[PBEsol] Ru5CuAl6 (Cmmm), Vac(Al) (q = 0) (next to 6 Al and 8 Ru), 24-atom cell: DOS within ~0.4 eV of E_F = 0.667 states/eV per atom
[PBE] pyrite-type palladium diselenide, (100) slab, 12.4 Å film: work function φ = 4.93 eV [observed: PdSe2 (puckered pentagonal layered, Pbca): work function 4.88 eV (film, 20 layers, Kelvin probe force microscopy)]
[HSE06@PBE] zinc-blende SiGe, (110) slab, 9.9 Å film, hydrogen-capped: electron affinity (EA) = 3.17 eV
[BLYP] cubic titanium carbide, (001) slab, 12.9 Å film: specific surface energy = 1.23 J m⁻² [observed: TiC (Fm-3m): mean surface energy 1.19 J/m² (polycrystal)]
[rev-vdW-DF2] Ti2CuAl (Pmmm), (110) slab, 4.6 Å film: work function φ = 4.58 eV
[PET-OMat-S (machine-learned potential)] MnFeNi2 (Pmmm): E_f = -0.03 eV atom⁻¹
[PBE] NaCl-type indium monotelluride, (001) slab, 15.7 Å film: work function φ = 4.51 eV
[SevenNet-0 (machine-learned potential)] Y3NbO7 (Cmcm): compression modulus = 133 GPa
[rev-vdW-DF2] SrCaBr2Cl2 (R3m): hole effective mass (harmonic mean over directions) = 0.928 m0
[r2SCAN] W2MoTe2S2Se2, two-dimensional (2D) nanosheet: E_vac − E_VBM = 5.26 eV
[PBE] ZrSiC2 (Pmc21), (010) slab, 6.2 Å film: E_vac − E_VBM = 3.74 eV
[PBEsol] CoNiB (Ima2): lattice parameter a = 4.157 Å, b = 4.916 Å, lattice parameter c = 4.921 Å, theoretical density = 8.482 g/cm3, average nearest-neighbor distance ⟨d_NN⟩ = 2.092 Å, smallest interatomic separation = 2.079 Å
[LDA] SnGe2O6 (C2/c), (001) surface, 7.9 Å film: E_vac − E_VBM = 7.45 eV
[rev-vdW-DF2] AgBiOCl2 (Cmcm), two-dimensional (2D) nanosheet, 1 layer: electron affinity (EA) = 4.04 eV
[PET-OMAD-S (machine-learned potential)] Hf2Ti2C3N (R-3m): lowest zone-centre optic mode frequency (negative when imaginary) = 113.0 cm^-1
[HSE06] SrBiO2Br (Cmcm), (100) slab, 5.9 Å film: E_vac − E_VBM = 7.12 eV
[PBE] CoPtGeSi (Pmc21) (remark: doubtful: it includes the strain energy of another functional's geometry): E_f = -0.47 eV atom⁻¹
[PBEsol] barium disilicide (P6/mmm): volume per atom = 24.3 Å³/atom [observed: volume 26.87 Å³/atom (diffraction)]
[PBEsol] RuSn2 (I4/mcm), (101) slab, 6.4 Å film: specific surface energy = 1.12 J m⁻²
[PBE] NiAs-type manganese arsenide: DOS within ~0.4 eV of E_F = 0.717 states/eV per atom, near-E_F spin polarization = -19.46 %, maximum local spin moment = 2.881 Bohr magnetons [observed: ordered moment 3.5 μB (NiAs type, powder, for Mn, 130 K, magnetic form factor extrapolated to zero scattering vector, neutron diffraction)]
[r²SCAN+rVV10] Bi5SbSeTe8 (Cm), two-dimensional (2D) nanosheet, 2 layers: E_vac − E_VBM = 5.08 eV
[PBE] TaMoN (P4/nmm), Vac(N) (q = 0), 24-atom cell: DOS within ~0.4 eV of E_F = 0.400 states/eV per atom
[PBEsol] Co2Ni (P-3m1), (0001) surface, 6.0 Å film: work function φ = 5.27 eV
[PET-OMat-S (machine-learned potential)] double perovskite strontium aluminum tantalate, Al(Ta) (q = 0), 40-atom cell, from the pure elements: defect formation energy = 4.53 eV
[r2SCAN] Cd9Zn2HgS12 (Cm): average nearest-neighbor distance around Zn (CN = 4) = 2.368 Å, average nearest-neighbor distance around Hg (CN = 4) = 2.594 Å
[PBEsol] IGZO (R3m), Pb(Ga), 1 in 4: substitution energy E_sub = 3.86 eV
[LDA] Ti5CoIn2N2 (I4/mmm), Zr(Ti) (site 2 of 2), 20% Zr (remark: not the ground state): DOS within ~0.4 eV of E_F = 0.972 states/eV per atom, M_tot per cell = 0.001 Bohr magnetons, maximum local spin moment = 0.000 Bohr magnetons
[HSE06] Y9Sc2InN12 (C2/m): theoretical largest energy gap near the Fermi level = 1.467 eV, theoretical occupied-unoccupied gap = 1.467 eV
[PBEsol] Ge2SSe, Vac(Ge) (q = 0) (5-fold site) in a sheet, 36-atom cell: work function φ = 4.76 eV
[PBE+rVV10L] YMoSe3 (P3m1) (remark: doubtful: it includes the strain energy of another functional's geometry): E_f = -0.75 eV atom⁻¹
[r2SCAN] Ag (Fm-3m): compression modulus = 104 GPa [observed: bulk modulus 104 GPa (300 K)]
[PBE+D3(BJ)] SnGeS4 (P2/m): theoretical bandgap energy = 0.83 eV